Calculated properties

formula & space group & experiment & theory & atomic volume [Å³/atom] \\
\hline
YPdGa & P-62m & - & r²SCAN & 19.6 \\
monoclinic Cu1 Pd2 Y2 & C2/m & - & r²SCAN & 20.1 \\
KYbGeSe4 & P21 & - & r2SCAN+rVV10 & 27.8 \\
cubic C1 Ca1 Rh3 & Pm-3m & - & r²SCAN & 14.1 \\
monoclinic As1 Eu1 Rb1 S3 & P21/c & volume = 26.42 Å³/atom (100 K, diffraction) & r2SCAN+rVV10 & 26.2 \\
tetragonal Ca1 Ga2 Zn6 & P4/mmm & - & r²SCAN & 16.7 \\
rhombohedral Ni7 Sc3 Zn2 & R-3m & - & r²SCAN & 13.4 \\
hexagonal Ni1 P1 Tm1 & P63/mmc & - & r²SCAN & 16.1 \\
Y2Ir2Ga & C2/c & - & r²SCAN & 20.3 \\
triclinic O5 S1 V1 & P-1 & O5 S1 V1 (Pnma): volume = 11.72 Å³/atom (diffraction) & r2SCAN+U & 12.8 \\
orthorhombic C2H6Br3InSe & Pnma & volume = 17.96 Å³/atom (120 K, diffraction) & r2SCAN+rVV10 & 17.6 \\
hexagonal Ca1 Ga1 In1 & P-6m2 & - & r²SCAN & 24.0 \\